double perovskite Ba2NbO6Y, (111) biaxial strain, ε = +1% by GW (G₀W₀@PBE) → calculated E_gap 4.26 eV; vs observed: unstrained Ba2NbO6Y (Fm-3m): band gap = 3.8 eV (powder, diffuse reflectance)